Relaxed structures from a DFT study of Rh on Y's site in Y3Al5O12 (Ia-3d)

They can include metastable forms and reference structures, such as a clean host or a free molecule. Learned potentials proposed many of the starting structures, and made any amorphous part.

A periodic cell (Al20O48RhY11, atomic moments summing to 2 μB), relaxed in r2SCAN with forces of up to 0.13 eV/Å left:
80
Lattice="6.0052 6.0052 -6.0052 6.0052 6.0052 6.0052 6.0052 -6.0052 -6.0052" pbc="T T T"
O 11.79 0.578 -10.147
Al 10.569 -0.017 -8.981
Al 9.019 2.992 -9.001
Al 14.976 2.987 -8.99
O 13.229 2.515 -8.62
O 9.416 1.195 -8.401
Al 12.006 3.01 -7.491
O 8.413 3.346 -7.217
O 7.79 -0.373 -6.615
O 6.607 -4.227 -6.362
O 11.404 1.78 -6.373
O 12.597 4.22 -6.34
Al 9.013 -1.506 -6.014
Y 9.015 1.484 -6.009
Al 9.028 4.478 -6.011
Y 15.008 4.505 -6.003
Al 6.02 5.984 -6.007
Al 11.999 6.001 -5.99
O 6.6 1.775 -5.651
O 10.244 -0.379 -5.439
O 7.781 5.581 -5.434
O 13.793 6.373 -5.389
O 8.407 -2.624 -4.796
O 14.427 2.656 -4.774
O 9.624 3.361 -4.784
Y 6.041 -2.999 -4.472
Al 5.983 2.98 -4.518
Y 12.018 2.997 -4.49
O 6.383 -0.611 -4.212
O 12.35 0.615 -4.182
O 11.606 5.402 -4.195
O 9.273 7.176 -3.654
O 8.649 1.2 -3.61
O 15.414 4.799 -3.592
O 4.796 2.387 -3.36
O 7.231 3.547 -3.414
O 13.228 8.385 -3.362
Rh 7.506 5.82 -3.182
Y 4.503 -0.009 -2.999
Al 7.511 -0.01 -2.993
Y 10.507 -0.011 -2.994
Al 3.014 3.003 -2.994
Al 8.992 2.988 -3.009
Al 10.444 6.019 -3.004
Y 13.509 5.998 -2.995
O 4.78 -2.392 -2.618
O 10.776 2.443 -2.613
O 13.231 3.604 -2.62
O 8.664 -1.197 -2.374
O 2.631 1.209 -2.392
O 9.224 4.853 -2.407
O 6.377 0.593 -1.781
O 5.753 5.344 -1.83
O 11.602 6.598 -1.794
Y 6.028 2.995 -1.496
Al 12.012 3.007 -1.483
Y 12 8.993 -1.505
O 8.406 2.633 -1.208
O 3.618 3.365 -1.215
O 9.614 8.626 -1.208
O 4.212 -0.372 -0.602
O 10.242 0.376 -0.548
O 7.788 6.38 -0.465
O 11.389 4.222 -0.369
Y 2.981 1.492 0.013
Al 9.007 1.505 0.018
Y 8.974 4.527 0.019
Al 6.044 6.01 0.002
Al 11.998 5.997 0.001
Al 9.014 7.508 0.023
O 5.39 1.775 0.375
O 6.605 4.199 0.39
O 11.394 10.216 0.373
O 10.236 6.376 0.626
O 9.628 2.619 1.234
Al 6 2.981 1.51
O 8.629 4.783 2.408
O 4.77 3.562 2.637
Al 7.502 6.004 3.008
O 6.367 5.387 4.219

A periodic cell (Al20O48RhY11, charge +2), relaxed in r2SCAN with forces of up to 0.16 eV/Å left:
80
Lattice="6.0052 6.0052 -6.0052 6.0052 6.0052 6.0052 6.0052 -6.0052 -6.0052" pbc="T T T"
O 11.851 0.672 -10.056
Al 10.564 -0.002 -8.99
Al 9.039 2.99 -8.988
O 13.262 2.25 -8.575
O 9.422 1.202 -8.39
Al 11.984 2.966 -7.467
O 8.433 3.376 -7.198
O 7.777 -0.369 -6.61
O 6.607 -4.214 -6.36
O 11.391 1.758 -6.353
O 12.61 4.2 -6.377
Al 8.994 -1.503 -6.009
Al 11.986 -0.005 -5.994
Y 8.992 1.5 -5.99
Al 9.014 4.502 -5.957
Y 15.022 4.514 -5.988
Al 6.051 5.996 -6.001
Al 12.001 6.001 -5.999
O 6.585 1.789 -5.648
O 10.234 -0.386 -5.433
O 13.793 6.369 -5.398
O 7.787 5.64 -5.325
O 8.404 -2.633 -4.768
O 14.422 2.629 -4.808
O 9.616 3.377 -4.748
Y 6.032 -2.94 -4.527
Al 5.998 3.009 -4.507
Y 12.014 3.012 -4.494
O 6.362 -0.597 -4.233
O 12.417 0.582 -4.24
O 11.603 5.394 -4.204
O 8.652 1.188 -3.606
O 15.434 4.806 -3.608
O 9.236 7.172 -3.589
O 4.795 2.389 -3.372
O 7.234 3.552 -3.375
O 13.256 8.407 -3.366
Y 4.508 0.012 -2.99
Al 7.495 -0.007 -3.007
Y 10.518 -0.002 -3.001
Al 3.022 3.005 -3.007
Al 8.968 2.971 -3.014
Al 10.47 6.014 -3.005
Y 13.519 6.007 -3
Rh 7.525 6.21 -2.842
O 4.847 -2.411 -2.639
O 10.774 2.445 -2.624
O 13.243 3.606 -2.639
O 8.621 -1.236 -2.404
O 2.636 1.223 -2.389
O 9.159 4.96 -2.36
O 5.817 5.408 -1.866
O 6.38 0.604 -1.779
O 11.609 6.615 -1.805
Y 6.039 2.973 -1.51
Al 12.021 3.005 -1.506
Y 12.044 9.022 -1.5
O 8.432 2.638 -1.208
O 3.636 3.398 -1.219
O 9.647 8.665 -1.241
O 7.768 6.455 -0.774
O 4.2 -0.365 -0.595
O 10.263 0.376 -0.537
O 11.375 4.227 -0.4
Y 2.988 1.508 -0.029
Al 9.015 1.496 0.015
Al 11.991 6.017 -0.019
Al 9.045 7.545 -0.04
Y 8.99 4.481 0.05
O 5.386 1.783 0.4
O 6.633 4.238 0.358
O 11.425 10.254 0.389
O 10.175 6.361 0.585
O 9.657 2.61 1.231
Al 6.04 3.004 1.496
O 8.662 4.775 2.407
O 4.805 3.592 2.618
Al 3.051 3.032 3.001
Al 7.533 5.999 3.004
O 6.4 5.412 4.226

A periodic cell (Al20O48RhY11, charge +2, atomic moments summing to 1.9 μB), relaxed in r2SCAN with forces of up to 0.10 eV/Å left:
80
Lattice="6.0052 6.0052 -6.0052 6.0052 6.0052 6.0052 6.0052 -6.0052 -6.0052" pbc="T T T"
O 11.844 0.617 -10.15
Al 10.584 0.012 -9.024
Al 9.034 2.984 -8.998
O 13.212 2.297 -8.55
O 9.433 1.199 -8.407
Al 11.956 3.003 -7.45
O 8.434 3.352 -7.222
O 7.78 -0.382 -6.609
O 6.611 -4.206 -6.379
O 12.608 4.218 -6.362
O 11.397 1.771 -6.339
Al 8.997 -1.512 -5.999
Al 11.98 0.007 -5.96
Y 8.99 1.492 -5.996
Al 9.03 4.485 -5.999
Y 15.027 4.524 -5.983
Al 6.059 5.988 -6.009
Al 12.002 6.007 -5.994
O 6.586 1.773 -5.661
O 7.809 5.629 -5.457
O 10.229 -0.386 -5.424
O 13.794 6.373 -5.39
O 8.406 -2.652 -4.763
O 14.429 2.646 -4.789
O 9.618 3.369 -4.772
Y 6.031 -2.969 -4.528
Al 5.987 2.99 -4.526
Y 12.01 3.021 -4.487
O 6.37 -0.61 -4.23
O 12.414 0.596 -4.227
O 11.593 5.402 -4.202
O 8.652 1.188 -3.613
O 15.448 4.806 -3.599
O 9.213 7.183 -3.489
O 4.791 2.38 -3.376
O 7.22 3.49 -3.388
O 13.25 8.403 -3.378
Al 9.049 -2.953 -2.992
Y 4.512 0.004 -2.991
Al 7.496 -0.001 -3.008
Y 10.519 0.004 -2.989
Al 3.024 3.014 -2.999
Al 8.966 2.978 -3.023
Al 10.457 5.986 -2.993
Y 13.523 6.007 -2.998
Rh 7.539 6.3 -2.702
O 4.829 -2.405 -2.644
O 10.771 2.452 -2.628
O 13.243 3.616 -2.636
O 8.622 -1.225 -2.399
O 2.638 1.224 -2.386
O 9.146 4.888 -2.408
O 6.385 0.614 -1.778
O 5.838 5.511 -1.836
O 11.599 6.593 -1.801
Y 6.04 2.959 -1.513
Al 12.018 3.012 -1.509
Y 12.042 9.018 -1.509
O 8.424 2.633 -1.205
O 3.644 3.4 -1.219
O 9.64 8.675 -1.228
O 7.819 6.471 -0.71
O 4.222 -0.375 -0.616
O 10.26 0.374 -0.554
O 11.368 4.223 -0.394
Y 2.982 1.491 -0.043
Al 9.016 1.494 0.01
Y 8.994 4.473 0.048
Al 11.998 6.005 -0.017
Al 9.082 7.566 0.004
O 5.379 1.783 0.399
O 6.624 4.243 0.35
O 11.417 10.236 0.372
O 10.193 6.357 0.601
O 9.656 2.609 1.226
Al 6.032 3.007 1.492
O 8.656 4.776 2.398
O 4.8 3.591 2.619
Al 7.531 5.999 3.008
O 6.385 5.399 4.207

A periodic cell (Al20O48RhY11, charge +4), relaxed in r2SCAN with forces of up to 0.31 eV/Å left:
80
Lattice="6.0052 6.0052 -6.0052 6.0052 6.0052 6.0052 6.0052 -6.0052 -6.0052" pbc="T T T"
O 11.884 0.654 -10.059
Al 10.562 -0.014 -8.999
Al 9.031 2.962 -9.013
O 13.24 2.235 -8.52
O 9.43 1.187 -8.41
Al 11.953 2.953 -7.46
O 8.474 3.307 -7.228
O 7.771 -0.363 -6.596
O 12.561 4.185 -6.357
O 6.651 -4.295 -6.339
O 11.379 1.732 -6.349
Y 14.951 4.521 -6.052
Al 8.975 -1.511 -5.985
Al 11.981 -0.024 -5.967
Y 8.995 1.453 -6.001
Al 9.125 4.368 -6.014
Al 11.978 5.976 -5.967
O 6.596 1.869 -5.619
O 10.224 -0.406 -5.403
O 13.756 6.381 -5.414
O 7.617 5.191 -5.335
O 8.373 -2.661 -4.769
O 14.465 2.642 -4.805
O 9.639 3.33 -4.709
Al 5.882 3.126 -4.636
Y 6.029 -2.96 -4.509
Y 12.089 2.965 -4.474
O 6.369 -0.583 -4.228
O 12.433 0.58 -4.247
O 11.585 5.378 -4.188
O 7.277 4.55 -4.041
O 8.616 1.255 -3.561
O 15.436 4.802 -3.619
O 9.154 7.101 -3.637
O 13.242 8.386 -3.37
O 4.939 2.522 -3.329
Y 10.52 -0.059 -3.031
Y 4.513 -0.029 -3.008
Al 7.481 0.014 -2.99
Al 9.207 2.908 -2.954
Al 3.043 3.038 -3.005
Al 10.442 6.007 -3
Y 13.511 5.996 -3.001
O 4.838 -2.412 -2.651
Rh 7.47 6.211 -2.739
O 10.878 2.386 -2.592
O 13.281 3.602 -2.614
O 8.592 -1.244 -2.425
O 2.695 1.235 -2.42
O 9.132 4.906 -2.345
O 6.342 0.593 -1.755
O 5.809 5.36 -1.848
O 11.585 6.61 -1.787
Al 12.092 2.985 -1.468
Y 12.027 8.989 -1.538
Y 5.989 2.91 -1.392
O 8.369 2.674 -1.294
O 9.62 8.63 -1.273
O 3.635 3.373 -1.184
O 7.781 6.441 -0.727
O 4.146 -0.361 -0.563
O 10.193 0.414 -0.622
O 11.399 4.194 -0.378
Al 11.911 -0.005 -0.104
Y 2.981 1.518 -0.041
Al 8.955 1.513 -0.027
Al 11.994 6.012 -0.005
Al 9.064 7.543 -0.032
Y 8.998 4.491 0.071
O 11.252 10.286 0.255
O 5.349 1.778 0.414
O 6.631 4.215 0.375
O 10.197 6.37 0.612
O 9.623 2.605 1.192
Al 6.025 2.996 1.515
O 8.665 4.765 2.404
O 4.777 3.572 2.616
Al 3.016 3.006 2.998
Al 7.556 6.011 2.992
O 6.415 5.415 4.208

A periodic cell (Al20O48RhY11, charge +4, atomic moments summing to 1.9 μB), relaxed in r2SCAN with forces of up to 0.24 eV/Å left:
80
Lattice="6.0052 6.0052 -6.0052 6.0052 6.0052 6.0052 6.0052 -6.0052 -6.0052" pbc="T T T"
O 11.842 0.625 -10.111
Al 10.522 0 -9.014
O 13.215 2.299 -8.523
O 9.41 1.205 -8.42
Al 11.925 2.989 -7.45
O 8.462 3.317 -7.225
O 7.777 -0.367 -6.597
O 11.398 1.735 -6.358
O 12.552 4.203 -6.352
O 6.665 -4.305 -6.326
Al 8.981 -1.509 -5.981
Al 11.984 -0.019 -5.969
Y 8.997 1.454 -6.002
Al 9.115 4.363 -5.994
Y 14.945 4.523 -6.042
Al 11.969 5.986 -5.963
O 6.602 1.859 -5.624
O 10.224 -0.401 -5.397
O 13.75 6.383 -5.408
O 7.62 5.151 -5.251
O 8.391 -2.681 -4.766
O 14.463 2.634 -4.806
O 9.681 3.302 -4.732
Al 5.915 3.129 -4.628
Y 6.017 -2.94 -4.52
Y 12.09 2.96 -4.481
O 12.435 0.576 -4.251
O 6.377 -0.584 -4.228
O 11.583 5.403 -4.196
O 7.259 4.448 -3.982
O 8.617 1.266 -3.563
O 15.418 4.804 -3.628
O 9.103 7.09 -3.499
O 13.239 8.399 -3.384
O 4.935 2.524 -3.338
Al 9.027 -2.956 -2.999
Y 4.51 -0.022 -3.026
Al 7.478 0.034 -2.986
Y 10.525 -0.04 -3.023
Al 3.044 3.041 -3.017
Al 10.452 5.955 -2.969
Y 13.497 6.009 -3.009
Al 15.023 8.985 -3.016
Al 9.239 2.924 -2.947
Rh 7.377 6.345 -2.778
O 4.822 -2.397 -2.656
O 10.904 2.323 -2.59
O 13.278 3.602 -2.62
O 8.594 -1.22 -2.422
O 2.69 1.239 -2.419
O 9.356 4.712 -2.343
O 5.775 5.443 -1.853
O 6.324 0.596 -1.755
O 11.593 6.617 -1.784
Al 12.102 2.965 -1.471
Y 12.033 8.986 -1.545
Y 6.004 2.908 -1.41
O 8.351 2.64 -1.284
O 9.6 8.64 -1.27
O 3.635 3.382 -1.193
O 7.822 6.403 -0.766
O 4.125 -0.356 -0.551
O 10.194 0.407 -0.604
O 11.429 4.185 -0.376
Al 11.909 -0.022 -0.09
Y 2.987 1.528 -0.085
Al 8.952 1.507 -0.018
Y 9.006 4.482 0.019
Al 12.006 6.019 -0.006
Al 9.06 7.533 -0.033
O 11.253 10.266 0.249
O 5.335 1.792 0.406
O 6.617 4.221 0.352
O 10.205 6.364 0.603
O 9.63 2.611 1.186
Al 6.018 3.009 1.509
O 8.663 4.773 2.394
O 4.776 3.578 2.621
Al 7.553 6.006 2.991
O 6.423 5.416 4.221

A periodic cell (Al20O48RhY11, charge -2), relaxed in r2SCAN with forces of up to 0.33 eV/Å left:
80
Lattice="6.0052 6.0052 -6.0052 6.0052 6.0052 6.0052 6.0052 -6.0052 -6.0052" pbc="T T T"
O 11.537 0.674 -10.318
Al 10.559 0.031 -9.048
O 13.231 2.58 -8.628
O 9.373 1.215 -8.421
Al 12.007 3.02 -7.502
O 8.405 3.343 -7.227
O 7.793 -0.367 -6.624
O 6.627 -4.212 -6.406
O 11.377 1.812 -6.365
O 12.614 4.223 -6.348
Al 9.004 -1.507 -6.017
Al 11.973 0.014 -5.973
Y 9.004 1.497 -6.018
Al 9.011 4.499 -6.026
Y 15.026 4.503 -6.011
Al 6.031 6.008 -5.978
O 6.594 1.78 -5.653
O 7.786 5.623 -5.583
O 10.2 -0.362 -5.387
O 13.82 6.359 -5.389
O 8.386 -2.604 -4.798
O 14.424 2.65 -4.785
O 9.64 3.362 -4.816
Y 6.027 -3.091 -4.471
Al 6.007 2.999 -4.516
Y 12.013 3.013 -4.5
O 6.369 -0.575 -4.219
O 12.364 0.633 -4.206
O 11.644 5.416 -4.22
O 9.482 7.314 -3.68
O 8.654 1.202 -3.638
O 15.398 4.791 -3.595
O 4.809 2.407 -3.367
O 7.281 3.528 -3.433
O 13.203 8.389 -3.359
Y 4.5 -0.008 -2.996
Al 7.519 -0.007 -3.01
Y 10.51 -0.013 -2.99
Al 3.022 3.005 -2.985
Al 9.046 2.968 -3.018
Al 10.459 6.044 -3.036
Y 13.511 6 -2.999
Al 8.982 8.978 -3.007
O 4.764 -2.397 -2.623
O 10.82 2.382 -2.642
O 13.226 3.62 -2.637
O 8.667 -1.189 -2.383
O 2.637 1.215 -2.428
O 9.492 4.719 -2.406
Rh 7.507 5.293 -2.292
O 6.391 0.583 -1.793
O 11.625 6.596 -1.79
O 5.52 5.406 -1.718
Y 6.058 3.037 -1.491
Al 12.014 3.014 -1.497
Y 11.998 9.012 -1.503
O 8.443 2.555 -1.235
O 3.591 3.346 -1.202
O 9.625 8.638 -1.206
O 4.246 -0.383 -0.609
O 10.229 0.351 -0.634
O 7.733 6.435 -0.527
O 11.421 4.204 -0.345
Al 6.014 0.007 -0.002
Al 9.04 1.479 0.012
Y 8.956 4.492 -0.037
Al 11.991 5.986 -0.005
Al 9.006 7.519 0.001
Y 2.98 1.462 0.085
O 5.449 1.789 0.347
O 6.569 4.235 0.446
O 11.394 10.211 0.369
O 10.204 6.369 0.593
O 9.564 2.653 1.212
Al 5.973 2.988 1.521
O 8.621 4.792 2.416
O 4.784 3.636 2.649
Al 8.999 3.003 2.994
Al 7.494 6.01 3.008
O 6.345 5.383 4.19

A periodic cell (Al20O48RhY11, charge -1, atomic moments summing to 3 μB), relaxed in r2SCAN with forces of up to 0.12 eV/Å left:
80
Lattice="6.0052 6.0052 -6.0052 6.0052 6.0052 6.0052 6.0052 -6.0052 -6.0052" pbc="T T T"
O 11.609 0.654 -10.247
Al 10.561 -0.005 -9.003
Al 9.013 2.994 -9.005
O 13.242 2.477 -8.618
O 9.393 1.202 -8.403
Al 12.012 2.998 -7.495
O 8.407 3.352 -7.213
O 7.795 -0.374 -6.609
O 6.619 -4.223 -6.384
O 11.398 1.78 -6.372
O 12.604 4.214 -6.351
Al 9.011 -1.511 -6.01
Al 6 -0.011 -6
Y 9.016 1.49 -6.003
Al 9.005 4.487 -5.994
Y 15.013 4.501 -6
Al 6.003 6.003 -5.985
Al 12.001 6.002 -5.992
O 6.605 1.781 -5.643
O 10.228 -0.381 -5.405
O 7.765 5.601 -5.445
O 13.798 6.366 -5.387
O 8.401 -2.625 -4.789
O 14.419 2.642 -4.781
O 9.627 3.363 -4.783
Y 6.026 -3.043 -4.479
Al 6.007 3 -4.508
Y 12.009 2.993 -4.495
O 6.38 -0.595 -4.212
O 12.366 0.606 -4.202
O 11.626 5.404 -4.203
O 9.39 7.226 -3.655
O 8.648 1.202 -3.607
O 15.398 4.791 -3.592
O 4.797 2.397 -3.369
O 7.248 3.548 -3.393
O 13.223 8.391 -3.362
Rh 7.51 5.922 -3.062
Y 4.505 -0.01 -2.999
Al 7.511 -0.008 -2.992
Y 10.508 -0.009 -2.998
Al 3.012 3.002 -2.993
Al 9.01 3.006 -2.992
Al 10.459 5.999 -2.993
Y 13.513 5.998 -2.996
Al 8.993 8.981 -2.996
O 4.785 -2.405 -2.62
O 10.797 2.391 -2.62
O 13.225 3.606 -2.629
O 8.654 -1.211 -2.381
O 2.633 1.211 -2.408
O 9.41 4.752 -2.336
O 6.374 0.581 -1.778
O 5.623 5.337 -1.77
O 11.626 6.597 -1.786
Y 6.028 3.025 -1.506
Al 12.011 3.005 -1.491
Y 12.003 8.998 -1.499
O 8.394 2.61 -1.208
O 3.597 3.35 -1.207
O 9.62 8.628 -1.209
O 4.21 -0.379 -0.591
O 10.222 0.37 -0.597
O 7.776 6.38 -0.518
O 11.422 4.208 -0.348
Y 2.979 1.483 0.038
Al 9.007 1.498 0.017
Y 8.987 4.512 -0.026
Al 6.019 5.998 -0.014
Al 9.005 7.504 0.008
O 5.41 1.783 0.362
O 6.613 4.205 0.391
O 11.39 10.216 0.374
O 10.226 6.373 0.61
O 9.596 2.641 1.22
Al 6.002 2.985 1.506
O 8.633 4.782 2.421
O 4.785 3.591 2.635
Al 7.501 6.001 3.009
O 6.364 5.389 4.22

A periodic cell (Al20O48RhY11, charge +1, atomic moments summing to 1 μB), relaxed in r2SCAN with forces of up to 0.13 eV/Å left:
80
Lattice="6.0052 6.0052 -6.0052 6.0052 6.0052 6.0052 6.0052 -6.0052 -6.0052" pbc="T T T"
O 11.814 0.517 -10.178
Al 10.591 -0.016 -8.979
Al 9.02 2.992 -9.001
Al 14.953 3.003 -8.978
O 13.209 2.538 -8.624
O 9.437 1.194 -8.399
Al 11.994 3.016 -7.483
O 8.412 3.353 -7.212
O 7.786 -0.368 -6.612
O 6.619 -4.244 -6.353
O 11.413 1.775 -6.37
O 12.587 4.226 -6.334
Al 9.012 -1.497 -6.009
Y 9.022 1.482 -6.017
Al 9.067 4.448 -6.004
Y 14.991 4.507 -6.007
Al 11.993 6.001 -5.978
O 6.6 1.782 -5.641
O 10.255 -0.376 -5.446
O 13.784 6.38 -5.387
O 7.804 5.536 -5.329
O 8.415 -2.626 -4.795
O 14.436 2.661 -4.767
O 9.636 3.337 -4.774
Y 6.038 -2.983 -4.466
Al 5.945 2.991 -4.546
Y 12.031 2.988 -4.487
O 6.386 -0.615 -4.211
O 12.359 0.613 -4.178
O 11.594 5.412 -4.19
O 8.62 1.222 -3.597
O 15.43 4.804 -3.581
O 9.17 7.132 -3.632
O 7.207 3.668 -3.458
O 13.232 8.386 -3.356
O 4.816 2.397 -3.35
Rh 7.506 5.683 -3.314
Y 4.506 -0.011 -3
Al 7.499 -0.008 -2.983
Y 10.509 -0.005 -2.995
Al 3.02 3.016 -2.993
Al 9.032 2.967 -3.004
Al 10.428 6.02 -3.005
Y 13.513 6 -2.994
O 4.77 -2.382 -2.612
O 10.79 2.423 -2.604
O 13.239 3.607 -2.614
O 9.202 4.823 -2.472
O 8.661 -1.189 -2.375
O 2.64 1.222 -2.388
O 5.844 5.363 -1.862
O 6.369 0.601 -1.767
O 11.582 6.599 -1.794
Y 6.022 2.977 -1.471
Al 12.025 2.999 -1.477
Y 11.996 8.981 -1.508
O 8.393 2.641 -1.228
O 3.639 3.385 -1.212
O 9.605 8.628 -1.214
O 4.192 -0.361 -0.592
O 10.227 0.386 -0.567
O 11.384 4.221 -0.379
O 7.809 6.375 -0.449
Al 11.985 -0.015 -0.022
Y 2.986 1.519 -0.013
Al 8.992 1.513 0.01
Y 8.974 4.526 0.034
Al 6.066 6.021 0.015
Al 11.998 5.997 0.004
Al 9.024 7.516 0.028
O 11.38 10.225 0.346
O 5.369 1.777 0.395
O 6.597 4.199 0.391
O 10.243 6.381 0.635
O 9.634 2.609 1.233
Al 6.001 2.984 1.52
O 8.628 4.783 2.402
O 4.758 3.548 2.64
Al 7.514 6.011 3.009
O 6.392 5.399 4.238

A periodic cell (Al20O48RhY11, charge +3, atomic moments summing to 1 μB), relaxed in r2SCAN with forces of up to 0.26 eV/Å left:
80
Lattice="6.0052 6.0052 -6.0052 6.0052 6.0052 6.0052 6.0052 -6.0052 -6.0052" pbc="T T T"
O 11.81 0.637 -10.149
Al 10.533 0 -9.03
O 13.215 2.301 -8.533
O 9.413 1.204 -8.429
Al 11.942 2.983 -7.461
O 8.47 3.313 -7.229
O 7.782 -0.361 -6.602
O 11.394 1.743 -6.357
O 12.555 4.2 -6.353
O 6.676 -4.301 -6.338
Al 8.983 -1.506 -5.982
Y 9.002 1.454 -6.005
Al 9.114 4.362 -5.996
Y 14.951 4.515 -6.048
Al 11.972 5.984 -5.962
O 6.605 1.864 -5.626
O 10.228 -0.396 -5.401
O 13.754 6.379 -5.408
O 7.617 5.136 -5.268
O 8.379 -2.655 -4.767
O 14.462 2.636 -4.803
O 9.687 3.299 -4.737
Al 5.926 3.136 -4.626
Y 6.02 -2.965 -4.509
Y 12.087 2.962 -4.477
O 6.379 -0.572 -4.223
O 12.424 0.578 -4.238
O 11.591 5.402 -4.195
O 7.257 4.432 -3.986
O 8.622 1.273 -3.557
O 15.411 4.802 -3.623
O 9.142 7.103 -3.6
O 13.234 8.398 -3.377
O 4.938 2.527 -3.341
Y 4.505 -0.023 -3.024
Al 7.486 0.032 -2.985
Y 10.521 -0.043 -3.02
Al 3.043 3.037 -3.009
Al 10.425 5.971 -2.986
Y 13.492 6.007 -3.004
Al 15.021 8.988 -3.02
Al 9.245 2.95 -2.942
Rh 7.364 6.313 -2.761
O 4.819 -2.394 -2.652
O 10.904 2.324 -2.588
O 13.277 3.604 -2.619
O 8.598 -1.227 -2.419
O 2.692 1.239 -2.42
O 9.358 4.72 -2.34
O 6.327 0.593 -1.754
O 5.753 5.424 -1.848
O 11.589 6.614 -1.79
Al 12.102 2.971 -1.469
Y 12.018 8.982 -1.542
Y 5.997 2.923 -1.411
O 8.346 2.636 -1.286
O 9.609 8.633 -1.264
O 3.632 3.374 -1.184
O 7.806 6.41 -0.713
O 4.13 -0.36 -0.551
O 10.191 0.409 -0.607
O 11.444 4.181 -0.36
Al 11.907 -0.011 -0.061
Y 2.989 1.52 -0.025
Al 8.95 1.509 -0.019
Y 9.016 4.495 -0.012
Al 5.997 5.992 0.028
Al 12.006 6.014 -0.006
Al 9.053 7.528 -0.032
O 11.245 10.264 0.252
O 5.352 1.792 0.402
O 6.618 4.217 0.359
O 10.215 6.37 0.606
O 9.615 2.621 1.182
Al 6.019 3.009 1.512
O 8.657 4.777 2.396
O 4.773 3.576 2.619
Al 3.01 3.006 3.006
Al 7.55 6.011 2.999
O 6.418 5.419 4.231

A periodic cell (Al20O48RhY11, charge -4), relaxed in r2SCAN with forces of up to 0.19 eV/Å left:
80
Lattice="6.0052 6.0052 -6.0052 6.0052 6.0052 6.0052 6.0052 -6.0052 -6.0052" pbc="T T T"
O 11.554 0.677 -10.291
Al 10.577 -0.001 -9.023
O 13.211 2.687 -8.64
O 9.373 1.215 -8.45
Al 11.969 3.055 -7.503
O 8.409 3.342 -7.241
O 7.8 -0.347 -6.635
O 6.506 -4.159 -6.466
O 11.371 1.793 -6.405
O 12.563 4.232 -6.325
Al 8.979 -1.517 -6.052
Al 5.997 -5.971 -5.989
Al 11.937 -0.07 -5.995
Al 6.011 0.026 -5.984
Y 9.01 1.488 -6.044
Al 8.99 4.506 -6.035
Y 15.012 4.519 -5.978
O 6.627 1.809 -5.661
O 7.761 5.646 -5.633
O 10.174 -0.399 -5.389
O 13.779 6.397 -5.4
O 14.414 2.634 -4.85
O 8.384 -2.609 -4.816
O 9.627 3.357 -4.839
Y 6.01 -3.085 -4.507
Y 11.992 2.949 -4.494
Al 6.045 3.012 -4.5
O 6.374 -0.532 -4.201
O 12.299 0.556 -4.213
O 11.595 5.506 -4.222
O 8.648 1.161 -3.674
O 9.415 7.263 -3.744
O 15.364 4.797 -3.613
O 4.79 2.435 -3.381
O 7.309 3.427 -3.392
O 13.204 8.396 -3.389
Al 8.997 -3.007 -3.015
Y 10.491 -0.079 -3.016
Y 4.48 0.019 -3.042
Al 7.504 0.01 -2.992
Al 9.068 2.909 -3.032
Al 14.983 3.002 -3.031
Y 13.466 6.009 -3.024
Al 10.384 5.937 -2.877
O 10.85 2.058 -2.717
O 13.141 3.633 -2.673
O 4.744 -2.385 -2.641
O 2.596 1.22 -2.47
O 8.64 -1.182 -2.38
O 10.2 4.236 -2.317
Rh 8.198 6.439 -2.162
O 6.364 0.588 -1.786
O 11.671 6.629 -1.775
O 5.471 5.325 -1.696
Y 6.069 3.102 -1.552
Al 11.767 3.125 -1.585
Y 12.005 9.028 -1.505
O 8.424 2.579 -1.247
O 3.518 3.336 -1.248
O 9.729 8.814 -1.194
O 4.207 -0.376 -0.64
O 10.193 0.342 -0.597
O 11.494 4.252 -0.22
Y 9.045 4.583 -0.186
O 7.673 6.32 -0.2
Al 9.034 7.496 -0.158
Al 5.957 0.022 0.011
Y 2.93 1.48 0.02
Al 9.011 1.502 0.009
O 5.373 1.798 0.289
O 6.572 4.155 0.378
O 11.429 10.239 0.406
O 10.254 6.437 0.626
O 9.577 2.668 1.185
Al 5.971 2.943 1.473
O 8.62 4.791 2.415
O 4.778 3.576 2.593
Al 8.994 3.01 2.959
Al 7.466 5.997 2.97
O 6.333 5.352 4.175
